DFT results

compound, symmetry, case, method, remark, result, measured
sodium indium tungstate, P2/c, -, r²SCAN, -, theoretical density 7.10 g/cm^3; E_hull (compound itself excluded from the hull) -31 meV per atom; atomization energy per atom 5.78 eV atom⁻¹, density = 7.13 g/cm³
IrGa3, P42/mnm, -, r²SCAN, -, formation energy per atom -0.38 eV atom⁻¹, "formation enthalpy = -165 kJ/mol (298 K, direct synthesis calorimetry)"
Pb2HfZrO6, R3, -, derived from r2SCAN and from the RPA on formation and cohesion (on r2SCAN's orbitals), -, unsigned error in the DFT E_form relative to RPA 0.016 eV atom⁻¹, -
Cu2Ga2TeS3, C2, -, r2SCAN+rVV10, -, formation energy per atom -0.57 eV atom⁻¹, -
Li2NbH6, P-62m, -, r²SCAN, -, K0 58 GPa, -
Eu3HgO, Pm-3m, -, r²SCAN, -, shear modulus μ 27.7 GPa; elastic modulus 70 GPa, -
Cd3Se2S, Cc, (13-3) surface plane, r2SCAN+rVV10, -, γ_surf 0.51 J m⁻², -
SrCaGe, Pnma, (100) surface plane, r²SCAN, -, ionization potential 2.25 eV, -
Hf3GeO8, I-42m, -, HSE06, -, Young's modulus calculated with HSE06 140 GPa; shear modulus calculated with the HSE06 hybrid functional 50 GPa; B (HSE06) 228 GPa; specific acoustic impedance 52.77 MRayl, -
Al5TaN6, C2/m, -, r²SCAN, -, formation energy per atom -1.13 eV atom⁻¹, -
scheelite-type CaMoO4, I41/a, -, r2SCAN+U, -, mean atomic volume 12.9 Å³ per atom, volume = 12.98 Å³/atom (diffraction)
Tb2Cr2C3, C2/m, -, r²SCAN, 4f moments left out, net spin moment 0.00 μB per atom, -
KRuO4, I41/a, -, r²SCAN, -, maximum local moment m_max 0.37 Bohr magnetons; saturation magnetization 0.00 T, "ordered moment = 0.57 μB (for Ru, estimated from a single weak magnetic reflection, at 3.5 K, by neutron diffraction, on a powder)"
Fe5SiO8, P21/c, -, r2SCAN+U, -, mean atomic volume 10.6 Å³ per atom, -
chalcopyrite magnesium germanium phosphide, -, -, HSE06, -, calculated direct band gap 2.11 eV, "MgGeP2 (sphalerite, F-43m): band gap = 2.0 eV"
orthorhombic lanthanum titanium trioxide, Pnma, -, r2SCAN+DMFT at 600 K with a fixed double counting, -, share of the density of states projected onto magnetic ions at the poorer gap edge in dynamical mean-field theory (0 if there is no gap or a wide band sets it) 0.00 %, -
Ti3NbC2, R-3m, (01-12) surface, r²SCAN, -, γ_surf 2.03 J m⁻², -
ZrTiC2, R-3m, -, r²SCAN, -, formation energy per atom -0.93 eV atom⁻¹, -
Co8Ni, I4/mmm, -, r2SCAN+rVV10, -, net spin moment 1.73 μB per atom, -
holmium bromide, C2/m, -, r2SCAN+rVV10, 4f levels left out, calculated bandgap energy 4.18 eV, -
NbNiRh2, R-3m, "double counting: fixed, kelvin: 600", PBEsol+DMFT at 600 K with a fixed double counting, -, share of the density of states projected onto magnetic ions at the poorer gap edge in dynamical mean-field theory (0 if there is no gap or a wide band sets it) 0.00 %, -
Cu2AlBSe4, I-4, -, r²SCAN, -, formation energy per atom -0.46 eV atom⁻¹, -
Mn6FeGaN2, Fm-3m, -, r²SCAN, -, theoretical density 6.63 g/cm^3; E_hull (compound itself excluded from the hull) 38 meV per atom; atomization energy per atom 3.97 eV atom⁻¹; DOS at EF 0.42 per eV per atom, -
BeGeAsP, Cc, -, r2SCAN+rVV10, -, K0 86 GPa, -